Calculated properties

| Compound | Symmetry | Theory | Computed energy band gap [eV] | measured |
|---|---|---|---|---|
| rhombohedral Nb$_{5}$C$_{4}$N | R3m | r²SCAN | 0.0 | - |
| monoclinic Al$_{2}$Si$_{2}$O$_{7}$ | P2$_{1}$/c | HSE | 7.1 | - |
| tetragonal BeZnTe$_{2}$ | I-42d | HSE | 2.8 | - |
| BN | Pm | HSE | 2.2 | BN (hexagonal (α-BN), P63/mmc): band gap 6.0 eV (approximate) |
| TlV3O8 | P21/m | r²SCAN | 2.0 | - |
| TaCrB2 | Amm2 | r²SCAN | 0.0 | - |
| monoclinic BiSb$_{3}$Te$_{6}$ | C2/m | r²SCAN+rVV10 | 0.4 | BiSb3Te6 (alloy, R-3m): band gap 0.17 eV (FTIR absorption edge) |
| monoclinic Nb$_{3}$TaCu$_{2}$O$_{11}$ | C2/c | r²SCAN+U | 1.5 | - |
| monoclinic YBa$_{2}$Sb$_{3}$Te$_{8}$ | P2$_{1}$/m | HSE | 1.1 | - |
| trigonal BiSbAs$_{2}$ | P3m1 | HSE | 0.0 | - |
| orthorhombic AlSi$_{8}$As | Pmn2$_{1}$ | r²SCAN+rVV10 | 0.8 | - |
| AgMg2GaSe4 | Pmn21 | HSE06+D3 | 2.7 | - |
| Ti4Mo3 | R-3 | r²SCAN | 0.0 | - |
| cubic Sc$_{8}$O$_{7}$ | Fm-3m | r²SCAN | 0.0 | - |
| monoclinic CsRb$_{2}$Hf$_{3}$Ge$_{3}$TaO$_{16}$ | Cm | r²SCANh | 5.4 | - |
| monoclinic In$_{5}$Ta$_{5}$O$_{4}$CN$_{2}$F$_{20}$ | Cm | HSE | 4.3 | - |
| TeS2O8 | C2/c | r²SCAN+rVV10 | 4.0 | - |
| HgGe2O5 | Pbam | HSE | 2.4 | - |
| chalcopyrite CdSiAs$_{2}$ | I-42d | HSE | 1.4 | band gap 1.6 eV (chalcopyrite, 298 K) |
| cubic Ti$_{5}$Cu$_{12}$O$_{16}$ | I23 | r²SCAN | 2.2 | - |
| trigonal GeSi$_{8}$As$_{7}$ | P-3m1 | HSE | 1.0 | - |
| rhombohedral Mg$_{6}$LuNaS$_{8}$ | R3m | HSE | 3.8 | - |
| Pt2SiS6 | R-3 | TASK | 1.8 | - |
| hexagonal In$_{2}$Se$_{3}$ | P6$_{3}$mc | QSGW | 1.2 | In2Se3 (alpha (3R), rhombohedral layered, R3m): band gap 1.25 eV (300 K, scanning tunnelling spectroscopy) |